Crystal & Space group & Case & Method & Remark & Result & expt. \\
\hline
Mg2CdZn2Se5 & I-4m2 & neutral Se vacancy (next to 2 Cd and 2 Zn), 30-atom cell & HSE06 & - & calculated maximum gap around the Fermi energy 2.414 eV; calculated HOMO-LUMO gap 2.414 eV & - \\
Sn3GeS4Se4 & P2/m & Te substituting for S (next to 3 Sn), 1 in 8 & HSE06+D3(BJ) & - & calculated maximum gap around the Fermi energy 0.870 eV; calculated HOMO-LUMO gap 0.870 eV & - \\
TiSi$_{4}$C$_{5}$ & No. 44 & - & HSE06 & - & calculated maximum gap around the Fermi energy 2.064 eV; calculated HOMO-LUMO gap 2.064 eV & - \\
Ag$_{2}$Ga$_{2}$S$_{3}$Te & No. 5 & Sn dopant on a Ga site, substitution level 1/8 & r²SCAN & - & calculated maximum gap around the Fermi energy 0.618 eV; calculated HOMO-LUMO gap 0.000 eV & - \\
SiO$_{2}$ (silica) & No. 229 & - & HSE06 & - & calculated maximum gap around the Fermi energy 7.201 eV; calculated HOMO-LUMO gap 7.201 eV & SiO2 (phase not stated): band gap = 9.0 eV (indirect) \\
Tl2ZrBr6 & C2/m & - & ωB97X & - & calculated maximum gap around the Fermi energy 8.331 eV; calculated HOMO-LUMO gap 8.331 eV & - \\
ZnO (zinc oxide) & No. 156 & Cd dopant on a Zn site (site 6 of 6), substitution level 1/18 & vdW-DF-cx & - & calculated maximum gap around the Fermi energy 0.586 eV; calculated HOMO-LUMO gap 0.586 eV & undoped ZnO (P63mc): band gap = 3.37 eV (powder, 10 K, photoluminescence) \\
PdPbF$_{6}$ (palladium lead fluoride) & No. 166 & Cr dopant on a Pd site, substitution level 1/4 & r2SCAN50 & doubtful & calculated maximum gap around the Fermi energy 4.876 eV & - \\